DFT results

| Formula | Symmetry | Case | Theory | Calculated energy gap [eV] | observed |
|---|---|---|---|---|---|
| β-Ga$_{2}$O$_{3}$(100) slab | C2/m, monoclinic | thickness t = 17.9 Å | DFT-PBEsol | 2.2 | bulk Ga2O3 (β, C2/m): optical gap = 4.7 eV (single crystal, (100) face, UV transmission) |
| TaYO$_{4}$(100) slab | P2$_{1}$, monoclinic | thickness t = 15.3 Å | HSE06@PBE | 4.8 | bulk TaYO4 (phase not stated): optical gap = 5.0 eV (luminescence excitation spectrum) |
| ZnHgMgS$_{3}$(11-20) slab | P3m1, trigonal | thickness t = 7.9 Å | HSE06@PBE | 2.9 | - |
| IrRu | R-3m, rhombohedral | - | DFT-PBEsol | 0.0 | - |
| Sr2MgH6 | - | (10-10) film, about 9 Å thick (on the ordered crystal's own axes), with I for the outermost H | HSE06@PBE | 3.0 | - |
| PdPtFe$_{2}$(110) slab | Pmmm, orthorhombic | thickness t = 8.8 Å | DFT-PBE | 0.0 | - |
| ZnGeN2 | P21/c | (010) surface, 15.9 Å film | DFT-PBEsol | 1.5 | bulk ZnGeN2 (Pna21): band gap = 3.2 eV |
| TiHfO$_{4}$ | C2/m, monoclinic | - | hybrid DFT (HSE06) | 4.9 | TiHfO4 (orthorhombic, Pbcn): optical gap = 3.42 eV (film, annealed, indirect allowed transition, XPS Hf:Ti 0.38:0.62, optical absorption) |
| WSSe | P3m1, trigonal | - | DFT (r2SCAN) | 0.6 | WSSe (P3m1): optical gap = 1.84 eV (film, 1 layer, photoluminescence band centre) |
| AlScSi$_{2}$O$_{7}$ | C2, monoclinic | - | r2SCAN0 | 7.8 | - |
| GaIn$_{3}$Se$_{3}$Te | P3m1, trigonal | - | HSE06@PBE | 0.3 | - |
| Ga | Cmce | (001) surface, 11.2 Å film | DFT-PBEsol | 0.0 | bulk Ga (Cmce): band gap = 0 eV (a metal, no gap) |
| rock-salt ScN(001) slab | Fm-3m, cubic | thickness t = 4.5 Å | DFT (LDA) | 0.3 | bulk ScN (Fm-3m): band gap = 0.9 eV |
| VTi$_{3}$ZrN$_{5}$(110) slab | I4mm, tetragonal | thickness t = 6.5 Å | HSE03 | 0.0 | - |
| Al$_{2}$Ga$_{2}$As$_{3}$P | Pm, monoclinic | - | DFT-PBEsol | 1.2 | - |
| BaHgO2 | R-3m | (11-20) surface, 4.2 Å film | DFT-PBE | 2.7 | - |